Simulation summary

Calculations on rhombohedral elemental antimony (-1% biaxial strain parallel to (0001)) with DFT (PBE) (remark: without LO-TO splitting) yield a highest Γ-point phonon frequency of 154 cm-1. As measured, unstrained Sb (A7 (Sb-I), R-3m) has a highest zone-centre phonon of 149.8 cm⁻¹ (300 K, Raman spectroscopy).
Calculations on NaGeVO4 (#62) with DFT (r2SCAN) yield a largest on-site spin moment of 1.830 Bohr magnetons.
Calculations on wurtzite indium(III) antimonide (#186) (at 0.5 GPa) with rSCAN yield an average volume per atom of 34.7 Å³/atom. Experiment gives InSb (F-43m) at ambient pressure a volume of 34.12 Å³/atom (diffraction).
With DFT (PBE), we obtain for ordered Mg0.5Zn0.5S0.5Se0.5 (#156) (+3% biaxial strain parallel to (0001)) a harmonic average of the effective mass of holes over crystal directions of 0.426 m_0, a strain-induced change in total energy of 11.90 meV atom⁻¹ and a ⟨σ∥⟩ (tension positive) of 2.678 GPa.
Calculations on Al2HgSn (#8) with MACE-MPA-0 (machine-learned potential) (remark: doubtful) yield an incompressibility of 55 GPa.
With PBE+D3(BJ), we obtain for Zr2Sn2S7Se (P3m1) (at 1 GPa) a harmonic average of the effective mass of holes over crystal directions of 0.303 m_0.
With MACE-MPA-0 (machine-learned potential), we obtain for Mn5Cu3 (#139) (remark: not the ground state) an incompressibility of 114 GPa.
Calculations on AlB3N4 (#44) (at 2 GPa) with PBEsol+D3(BJ) (remark: doubtful) yield a harmonic average of the effective mass of holes over crystal directions of 1.136 m_0.
Calculations on MgLiSn (#216) ([111] axis strained uniaxially by +1%) with SCAN yield a calculated Eg of 0.00 eV.
With r²SCAN+SOC, we obtain for NbWCN (#31) a density of states within about 0.4 eV of the Fermi energy of 0.114 states/eV per atom.
With CHGNet 0.3.0 (machine-learned potential), we obtain for La2WO6 (#121) (+1% biaxial strain parallel to (001)) a strain-induced change in total energy of 1.124 meV atom⁻¹ and a ⟨σ∥⟩ (tension positive) of 1.036 GPa.
With PW91, we obtain for a freestanding sheet of MoReS4 a workfunction of 4.53 eV.
Calculations on Mg3Al2N4 (#15) (+1% biaxial strain parallel to (100)) with DFT (PBE) yield a conduction-band effective mass of 0.26 m_0.
Calculations on bromine(III) fluoride (BrF3) (#36) ([001] axis strained uniaxially by +2%) with DFT-LDA yield a harmonic average of the effective mass of holes over crystal directions of 1.925 m_0.
With DFT (r2SCAN), we obtain for ZrTa4C5 (C2/m) a density of states within about 0.2 eV of the Fermi energy of 0.266 states/eV per atom.
Calculations on MnNi3Al2 (P4/mmm) (-0.75% uniaxial strain along [100]) with DFT (PBEsol) yield a net magnetic moment μ of 0.70 Bohr magnetons per atom.